DFT-LDA predicts that TaRuN2 (P-6) (at 6 GPa) has a calculated VBM–CBM gap of 0.00 eV.
DFT (PBEsol) predicts that olivine lithium manganese phosphate (uniaxial strain ε = +3% along [001]) (remark: not the ground state) has a magnetic moment per atom of 0.71 Bohr magnetons per atom.
MACE-MPA-0 (machine-learned potential) gives ZrSnS₄ (I4̄, #82) (remark: doubtful: it relaxed to a cell whose proportions differ from the given one's by over 8%) a C44 of 2.22 GPa.
DFT-LDA gives NbW₂MoSe₈ (Pmm2, #25) ([001] axis strained by -3.6%, remaining dimensions unchanged) a calculated VBM–CBM gap of 0.00 eV.
DFT (PBEsol) gives Li2VSe2 (P-4m2) (spins ferromagnetic) an a-axis length of 4.161 angstrom, a unit-cell parameter c of 5.924 angstrom, a crystallographic density Dx of 3.606 g/cm3 and a mean nearest-neighbour distance of 2.525 angstrom.
DFT (PBEsol) predicts that ZnN₂H₄S (P2₁, #4) (remark: doubtful) has a directionally averaged hole effective mass (harmonic mean) of 0.670 mₑ.
r2SCAN meta-GGA gives Cd₂Zn₃S₃Se₂ (R3m, #160) an a-axis length of 4.018 angstrom, a unit-cell parameter c of 49.61 angstrom, a crystallographic density Dx of 4.848 g/cm3 and a mean nearest-neighbour distance of 2.390 angstrom.
DFT-LDA predicts that ordered Ge₀.₈₇₅Si₀.₁₂₅ (Pmm2, #25) has an atomic volume of 21.5 Å3/atom.
DFT (PBE) gives Fe₆AlSbN₂ (I4̄2m, #121) (fixed Fe₆AlAsN₂ cell) (remark: doubtful: the cell's symmetry or starting geometry may have kept it from a lower structure) a mean nearest-neighbour distance of 2.011 angstrom and an average distance from the Sb site to its 8 nearest neighbors of 2.636 angstrom.
HSE06 hybrid DFT predicts that RbFeTe₂ (C2/c, #15) (ε_biax = +1.5% in the (100) plane) has a magnetic moment per atom of 0.00 Bohr magnetons per atom.
PET-OMat-S (machine-learned potential) gives Cu3Au-type Au₃Li (remark: without LO-TO splitting) a top zone-centre optical mode of 273 cm⁻¹.
DFT (PBE) gives TiSiO4 (I-4) (+0.5% biaxial strain in the (110) plane) an εzz (z normal to the (110) plane) of -0.738 %.
rigid-ion Morse (force field) gives Ruddlesden-Popper strontium orthostannate (I4/mmm, #139) (ε_biax = -2.4% in the (100) plane) a min. optical phonon freq. at Γ (imag. as negative) of 93.80 cm⁻¹.
MACE-MPA-0 (machine-learned potential) predicts that ordered Hf₀.₅Ti₀.₅N (C2/m, #12) (ε_biax = +4.5% in the (100) plane) has an atomic volume of 11.3 Å3/atom.
r2SCAN meta-GGA gives HfN (hafnium nitride) (P6₃/mmc, #194) an electronic density of states near the Fermi level (within about 0.2 eV) of 0.260 states/eV per atom and a mean magnitude of the group velocity on the Fermi surface of 5.277 10⁵ m/s.
HSE06@PBE gives NaI (sodium iodide) (Fm3̄m, #225) (ε_biax = -1.2% in the (001) plane) a calculated lowest direct bandgap of 4.702 eV. In experiments on unstrained NaI (Fm-3m), the band gap is 5.9 eV (300 K, Tl-activated scintillator).
r2SCAN meta-GGA predicts that BaFe2Ta2O9 (I4/mmm) has a maximum atom-resolved spin moment of 4.010 μ_B.
DFT (PBE) gives a sheet of WSTe (+0.5% biaxial strain in its plane) a calculated VBM–CBM gap of 1.12 eV.
DFT (PBE) predicts that HfZrMo4N6 (P3m1) (-0.8% biaxial strain in the (0001) plane) has an electronic density of states near the Fermi level (within about 0.4 eV) of 0.382 states/eV per atom, a strain energy of 2.596 meV atom⁻¹ and an avg. in-plane stress (+ = tension) of -4.616 GPa.
DFT (PBEsol) gives 4H-silicon carbide (ε_biax = -0.5% in the (0001) plane) an atomic volume of 10.3 Å3/atom. In experiments on unstrained SiC (24-layer polytype, R3m), the volume is 10.37 Å³/atom (diffraction).
DFT (PBEsol) gives cadmoselite (cadmium selenide) (ε_biax = -0.8% in the (112̄0) plane) an εzz (z normal to the (112̄0) plane) of 0.923 %.
rev-vdW-DF2 gives ReVS₂Se₂ (P6̄m2, #187) a magnetic moment per atom of 0.17 Bohr magnetons per atom.
PBE+D4 predicts that ordered InAs₀.₅Sb₀.₅ (P4̄m2, #115) has an E_form of -0.10 eV atom⁻¹.
MACE-MPA-0 (machine-learned potential) gives Li2TaNbO6 (R3) (R3 order with 100% unlike pairs) an atomic volume of 11.0 Å3/atom.
r2SCAN meta-GGA predicts that Hf2TiVO8 (Cm) has an E_form of -3.30 eV atom⁻¹.
PET-OMat-S (machine-learned potential) predicts that Y₃Al₄N₇ (C2/m, #12) has an E_form of -1.30 eV atom⁻¹.
DFT (PBE) predicts that kesterite-type CZTS (uniaxial strain ε = -0.8% along [001]) has an a-axis length of 5.486 angstrom, a unit-cell parameter c of 10.85 angstrom, a crystallographic density Dx of 4.469 g/cm3, a mean nearest-neighbour distance of 2.343 angstrom, a minimum distance from Zn to its nearest neighbors of 2.366 angstrom and a maximum first-shell Zn–neighbour separation r_max of 2.366 angstrom. Measurements on unstrained Cu2ZnSnS4 (kesterite, I-4) find a = 5.435, c = 10.844 Å (neutron powder diffraction) and a density of 4.56 g/cm³.
DFT (PBEsol) predicts that Ni₃Pb₂Se₂ shandite has an atomic volume of 18.2 Å3/atom. As measured, it has a volume of 18.59 Å³/atom (diffraction).
PBE+D3(BJ) gives ScSb₃Se₄Te₂ (R3m, #160) (+1% biaxial strain in (0001), no Poisson relaxation) a calculated lowest direct bandgap of 0.499 eV.
PBE0 gives ordered W₀.₅Mo₀.₅Se₂ (P6̄m2, #187) a calculated VBM–CBM gap of 2.07 eV. Experimentally, W0.5Mo0.5Se2 (monolayer, P63/mmc) has an optical gap of 1.57 eV (monolayer, 300 K, photoluminescence).
DFT (PBEsol) gives MnP-type nickel monosilicide a crystallographic density Dx of 6.102 g/cm3, a mean nearest-neighbour distance of 2.265 angstrom, an a-axis length of 5.116 angstrom, a b-axis length of 3.353 angstrom, a unit-cell parameter c of 5.506 angstrom and a shortest interatomic distance involving Ni of 2.265 angstrom. As measured, it has a density of 5.86 g/cm³ (B31 (MnP type)) and a = 5.182, b = 3.334, c = 5.619 Å (powder X-ray diffraction, on the paper's own axes).
r2SCAN meta-GGA predicts that SnSi7 (Pmm2) has an atomic volume of 21.7 Å3/atom.